Calculated properties

Q: What does DFT (PBE) give for NdS [Fm-3m] (+1% biaxial strain in the (001) plane)?
A: The mean atomic volume is 24.6 Å³/atom.
Measurements on unstrained NdS (Fm-3m) find a volume of 23.16 Å³/atom (diffraction).

Q: What does PET-OMAD-S (machine-learned potential) give for ordered Ta₀.₅Nb₀.₅P [Imm2, no. 44] (Imm2-ordered, unlike-pair fraction 17%)?
A: The formation energy is -1.07 eV atom⁻¹.

Q: What does rev-vdW-DF2 give for GeGa₄Te₇ [P3̄m1, no. 164] (-3% axial strain in the [11̄00] direction)?
A: The cell parameter a is 4.023 Å, the length of lattice vector c is 22.79 Å, the volumetric mass density is 6.392 g/cc, the average nearest-neighbor distance ⟨dNN⟩ is 2.779 Å, the minimum distance from Ga to its nearest neighbors is 2.709 Å and the longest Ga bond length in the first coordination shell is 3.173 Å.

Task: estimate the SevenNet-0 (machine-learned potential) result for TiAl (titanium monoaluminide) [P6̄m2, no. 187] (under an applied pressure of 12 GPa).
Answer: mean atomic volume 15.2 Å³/atom

Q: What does PW91 give for a two-dimensional (2D) nanosheet of CaH₂O₂ (biaxial in-plane strain ε = +3%)?
A: The calculated E_gap is 3.68 eV.

Task: estimate the DFT (PBE) result for ordered In₀.₅Al₀.₅Sb [P3m1, no. 156] (remark: doubtful: the gap is so narrow that the bands may be inverted).
Answer: me* 0.02 mₑ

Q: What does DFT (PBE) give for CuBiH4 [R-3m]?
A: The mean atomic volume is 10.5 Å³/atom.

Q: What does DFT (r2SCAN) give for MnMg₄N₄ [P4̄3m, no. 215] (remark: doubtful)?
A: The max. atomic spin moment ms is 3.288 μ_B.